DFT results

KCuTe (Cmcm) by HSE06 (remark: doubtful: the cell isn't fully relaxed) => volume 43.7 Å³ per atom [expt.: KCuTe (P63/mmc): volume = 28.57 Å³/atom (diffraction)]
antiperovskite Sc3AlC by PBEsol => volume 17.9 Å³ per atom
YScCu2Ga2 (P-3m1), at 6 GPa by r2SCAN => volume 16.8 Å³ per atom
Ti2Nb2SeS (Imma) by r2SCAN+D3(BJ)-ATM => volume 17.8 Å³ per atom
MgZn3Se2STe (Pm, no. 6) by PET-MAD-S 1.6 (machine-learned potential) => volume 24.2 Å³ per atom
gallium nitride, uniaxial strain ∥ [1-100]: +2.4% by PBEsol+D3 => volume 11.5 Å³ per atom [expt.: unstrained GaN (P63mc): volume = 11.52 Å³/atom (diffraction)]
Ti2V3Pd (R-3m, no. 166) by PBEsol => volume 14.6 Å³ per atom
MnGaSi (I4/mmm, no. 139) by PBEsol => volume 13.2 Å³ per atom
Ni2Al (Cmc21, no. 36) by r2SCAN+rVV10 => volume 11.5 Å³ per atom
Y6AlSnC2 (Fm-3m, no. 225) by r2SCAN+SOC => volume 23.3 Å³ per atom
CdPt5Sb (P4/mmm, no. 123) by PET-OMat-S (machine-learned potential) => volume 17.9 Å³ per atom
In5As2Sb3 (R3m), -0.75% biaxial strain in the (11-20) plane by r2SCAN+D4 => volume 31.8 Å³ per atom
W2TaB2 (P4/mbm, no. 127) by MS1 => volume 11.7 Å³ per atom
RbNaZn2P2 (P-3m1, no. 164) by r2SCAN => volume 22.8 Å³ per atom
CdHg3SeTe3 (Amm2, no. 38) by PET-OMat-S+D3(BJ) (machine-learned potential) => volume 33.6 Å³ per atom
PbCrF6 (R-3) by SevenNet-0 (machine-learned potential) (remark: doubtful: it relaxed to a cell whose proportions differ from the given one's by over 8%) => volume 18.0 Å³ per atom